DFT results

Formula & Symmetry & System & Method & Remark & Result & lab value \\
\hline
ZrNi$_2$Si$_2$ & Fmmm & - & PBEsol & - & mean density of states in a window of roughly ±0.4 eV centred on E$_F$ 0.602 states/eV per atom; isotropic shear modulus μ (Hill approximation) 90.03 GPa; isotropic Young's modulus in the Voigt–Reuss–Hill (VRH) scheme 232.5 GPa; isotropic Poisson ratio (VRH) 0.291; polycrystalline longitudinal sound velocity 6.829 km s⁻¹; polycrystalline shear wave velocity 3.707 km s⁻¹ & - \\
ordered Na$_{0.5}$Li$_{0.5}$CoO$_2$ & R-3m & periodic 2/2 multilayer & PET-MAD-S 1.6 (machine-learned potential) & - & cell volume per atom 8.6 Å³ per atom & - \\
GaBP$_2$ & P-4m2 & - & PBEsol & doubtful: the gap is so narrow that the bands may be inverted & electron effective mass 0.25 m₀ & - \\
Ruddlesden-Popper Ba2SnO4 & I4/mmm & -0.8% uniaxial strain along [001] & PBEsol & - & cell volume per atom 16.2 Å³ per atom & unstrained Ba2SnO4 (I4/mmm): volume 16.17 Å³/atom (diffraction) \\
HfSiC$_2$ & P3m1 & under uniaxial strain of -2.4% in the [1-100] direction & SevenNet-0 (machine-learned potential) & - & cell volume per atom 12.8 Å³ per atom & - \\
cubic diamond (carbon) & - & (001)-plane biaxial strain: -1.6% & RPBE & - & cell volume per atom 5.6 Å³ per atom & unstrained C (Fd-3m): volume 5.67 Å³/atom (293 K, diffraction) \\
CsCl-type RhY & - & - & PBEsol & - & single-crystal elastic constant C44 40.84 GPa; isotropic Poisson ratio (VRH) 0.359; polycrystalline longitudinal sound velocity 4.570 km s⁻¹; polycrystalline shear wave velocity 2.146 km s⁻¹; Debye temperature derived from elastic moduli 267.9 K & - \\
NbVC$_2$ & P3m1 & same cell size and shape as NbSiC$_2$ & r²SCAN & - & mean density of states in a window of roughly ±0.2 eV centred on E$_F$ 0.740 states/eV per atom; mean Fermi velocity ⟨v$_F$⟩ 3.609 10⁵ m/s; orientationally averaged unscreened plasma frequency 5.040 eV; intraband plasma energy for polarisation parallel to the basal plane 4.003 eV; Drude plasma energy ħω_p along the c axis 6.646 eV; orientation-averaged ρλ product 8.218 10⁻¹⁶ Ω m² & - \\
MgAgP & F-43m & - & LDA & - & theoretical E$_{gap}$ 0.00 eV & - \\
ordered K$_{0.75}$Li$_{0.25}$ & Fm-3m & - & PET-OMAD-S (machine-learned potential) & - & highest Γ-point phonon frequency of the simulation cell 150.6 cm^-1; mixing energy relative to K and Li in the Im-3m structure 92.99 meV atom⁻¹ & - \\
CaMg$_2$Sb$_2$ & P-3m1 & - & HSE06@PBE & - & theoretical E$_{gap}$ 1.33 eV & - \\
Ta2RuAl & I4/mmm & - & r²SCAN & - & basal-plane ρλ 7.208 10⁻¹⁶ Ω m²; ρ × λ parallel to the c axis 8.383 10⁻¹⁶ Ω m² & - \\